Simulation summary

At the DFT-LDA level, 1T-SnSe$_{2}$ in P$\bar{3}$m1, no. 164 shows a volume of 24.6 Å³ per atom. When SnSe2 (P-3m1) is measured, the volume is 25.64 Å³/atom (diffraction).

At the WC level, the (001) surface plane of epsilon-Ti$_{2}$N (9.1 Å film) shows a work function of 3.21 eV.

At the HSE06@PBE level, the (11$\bar{2}$0) surface plane of rhombohedral SnPbSeTe in R3m, no. 160 (8.9 Å film) shows an ionization potential of 4.88 eV.

At the DFT (PBE) level, oxygen incorporated on the nitrogen sublattice in tetragonal MoTaN in P4/nmm, no. 129 (1 in 8) shows a substitution energy of -0.73 eV.

At the PW91 level, the (100) surface of theta-Al2Cu in I4/mcm (8.9 Å film) shows a work function of 4.22 eV.

According to DFT-LDA, the (001) surface plane of orthorhombic InS in Pnnm, no. 58 (7.9 Å film) has an electron affinity of 4.58 eV.

At the SevenNet-l3i5 (machine-learned potential) level, a neutral N vacancy (next to 4 Ti and 2 Zr) in ZrTiN2 in P4/mmm (32-atom cell, from the pure elements) shows a defect formation energy of 2.61 eV.

According to DFT (PBE), ε-FeSi has a lattice constant a of 4.464 Å, a density of 6.267 g/cm³, a mean distance to the nearest neighbour of 2.286 Å and a shortest distance between two atoms of 2.286 Å. In the lab, FeSi (P213) shows a = 4.49 Å (cubic) and a density of 6.1 g/cm³ (300 K).

At the DFT (PBE) level, the (11$\bar{2}$0) surface plane of trigonal MoSi$_{3}$C$_{4}$ in P3m1, no. 156 (7.8 Å film) shows a surface energy of 2.25 J/m².

According to DFT (PBE), tetragonal In$_{4}$SbAs$_{3}$ in I$\bar{4}$2m, no. 121 (remark: doubtful: the cell and its end members may not have kept one structure) has an energy of mixing from InSb and InAs in the I-4m2 structure of 4.529 meV/atom.

At the DFT (PBE) level, lead incorporated on the gallium sublattice in trigonal In$_{2}$GaP$_{2}$As in P3m1, no. 156 (1 in 4) (remark: doubtful: it includes the strain energy of another functional's geometry) shows a substitution energy of 1.40 eV.

According to DFT (PBE), orthorhombic TiNbS$_{4}$ in Pmn2$_{1}$, no. 31 has a density of states within about 0.4 eV of the Fermi level of 0.456 states/eV per atom.

At the DFT (PBEsol) level, AlInGa4P3As3 in P1 shows a mean electron mass of 0.08 electron masses.

At the DFT (PBE) level, Sr2ZrTiO6 in P4mm (remark: doubtful) shows a mean distance to the nearest neighbour of 2.085 Å and a mean distance from Sr to its 4 nearest neighbours of 2.672 Å.

According to PET-OMAD-S (machine-learned potential), orthorhombic MoTaN$_{2}$ in Pmm2, no. 25 has a shear modulus (Hill average) of 170.1 GPa, a Young's modulus (Hill average) of 435.4 GPa and a Poisson's ratio (Hill average) of 0.280.

According to DFT (PBE), trigonal NiIr$_{2}$ in P$\bar{3}$m1, no. 164 has a lattice constant a of 2.700 Å, a lattice constant c of 6.404 Å, a density of 18.20 g/cm³, a mean distance to the nearest neighbour of 2.599 Å and a shortest distance between two atoms of 2.599 Å.

According to DFT (PBE), the (100) surface of TiAl3-type Pd3In in I4/mmm (6.1 Å film) has a work function of 4.65 eV.

At the DFT (PBEsol) level, a (100) film of TiZr (about 8 Å thick ({11-20} on the underlying hexagonal axes), with V for the outermost Ti) shows a work function of 3.48 eV.

According to WC, tin incorporated on the phosphorus sublattice (next to 1 Al and 3 Ga) in trigonal AlGa$_{2}$P$_{2}$Sb in P3m1, no. 156 (1 in 8) (remark: doubtful: it includes the strain energy of another functional's geometry) has a substitution energy of 1.42 eV.

According to SevenNet-l3i5 (machine-learned potential), hexagonal Ti$_{2}$PBr in P$\bar{6}$m2, no. 187 (remark: without LO-TO splitting) has a top optical phonon of 465 cm⁻¹.

According to r2SCAN meta-GGA, the (110) surface of CuP2 in P21/c (7.1 Å film) has a mean distance to the nearest neighbour of 2.229 Å, a distance between the film's outermost nuclei of 6.171 Å and a shortest distance between two atoms of 2.198 Å.

At the PBE0@PBE level, an ultrathin sheet of orthorhombic GeS in Pnma, no. 62 (2 layers) shows a calculated smallest direct gap of 2.793 eV. Experimentally, bulk GeS (Pnma) has a smallest direct gap of 1.6 eV (single crystal, room-temperature absorption).

At the MACE-MPA-0+D3(BJ) (machine-learned potential) level, rhombohedral NbTaLi$_{2}$O$_{6}$ in R3, no. 146 shows an energy of mixing from LiTaO3 and LiNbO3 in the R3c structure of -6.310 meV/atom.

At the PBE0@PBE level, an ultrathin sheet of monoclinic CdMgI$_{4}$ in C2/m, no. 12 (4 layers) shows an electron affinity of 3.33 eV.